Q: What does r2SCAN give for Ag substituting for Cu (site 2 of 4) in Y3Cu8Ga (Cm) (1 in 24)?
A: The lattice constant a is 8.877 Å, the lattice constant b is 5.128 Å, the lattice constant c is 8.960 Å, the mean distance from the doped site to its 6 nearest neighbours is 2.670 Å and the change in volume per atom is 1.285 %.

Q: What does r2SCAN give for substitutional lithium (LiAg) (site 2 of 2) in 4H hexagonal silver (1-in-36 replacement)?
A: The lattice constant a is 2.899 Å, the lattice constant c is 9.485 Å, the mean distance from the doped site to its 12 nearest neighbours is 2.882 Å and the change in volume per atom is -0.358 %.

Measurements on AlCa3Na3As4 (P63mc) find a = 9.399, c = 7.21 Å (hexagonal).
Q: What does r2SCAN give for AlCa₃Na₃As₄ (P6₃mc)?
A: The lattice constant a is 9.391 Å and the lattice constant c is 7.194 Å.

In experiments on Pd3Ti (Pm-3m), a = 3.82 Å (diffraction).
Q: What does r2SCAN give for L12 Pd₃Ti?
A: The lattice constant a is 3.893 Å.

Task: estimate the r2SCAN result for Ga substituting for Zn in CaZnTeO5 (C2/c) (1 in 4).
Answer: lattice constant a 6.710 Å, lattice constant b 9.216 Å, lattice constant c 7.438 Å, mean distance from the doped site to its 4 nearest neighbours 1.844 Å and change in volume per atom 0.943 %

Q: What does r2SCAN give for indium at the niobium position (InNb) in cubic Laves phase Cr₂Nb (1-in-8 replacement)?
A: The lattice constant a is 6.915 Å, the mean distance from the doped site to its 16 nearest neighbours is 2.893 Å and the change in volume per atom is 0.082 %.

Q: What does r2SCAN give for hafnium at the titanium position (HfTi) (14-fold site) in GaAlFe₄Ti₂ (Pmma) (25% Hf substitution) (remark: doubtful: the cells may be in different spin or electronic states, so their differences needn't come from the stated change)?
A: The lattice constant a is 4.410 Å, the lattice constant b is 5.561 Å, the lattice constant c is 8.835 Å, the mean distance from the doped site to its 14 nearest neighbours is 2.833 Å and the change in volume per atom is 7.758 %.

Q: What does r2SCAN give for Ni₅Pd (P-62m)?
A: The lattice constant a is 4.351 Å and the lattice constant c is 4.165 Å.

Task: estimate the r2SCAN result for In substituting for Ge (next to 3 Ge and 1 Sn) in Sn3Ge2 (Cm) (1 in 12).
Answer: lattice constant a 14.68 Å, lattice constant b 4.391 Å, lattice constant c 10.80 Å, mean distance from the doped site to its 4 nearest neighbours 2.696 Å and change in volume per atom 1.222 %

Q: What does r2SCAN give for Hg₄Cd₄S₅Te₃ (Pm)?
A: The lattice constant a is 7.526 Å, the lattice constant b is 4.347 Å and the lattice constant c is 14.47 Å.

Task: estimate the PBEsol result for Bi₃SnAu₃ (R-3).
Answer: lattice constant a 8.545 Å, lattice constant c 16.93 Å, density 12.44 g/cm³, mean distance to the nearest neighbour 2.842 Å and shortest distance between two atoms 2.838 Å

Task: estimate the r2SCAN result for Mo₃TaGe₄Si₄ (Pm).
Answer: lattice constant a 6.250 Å, lattice constant b 3.387 Å and lattice constant c 8.589 Å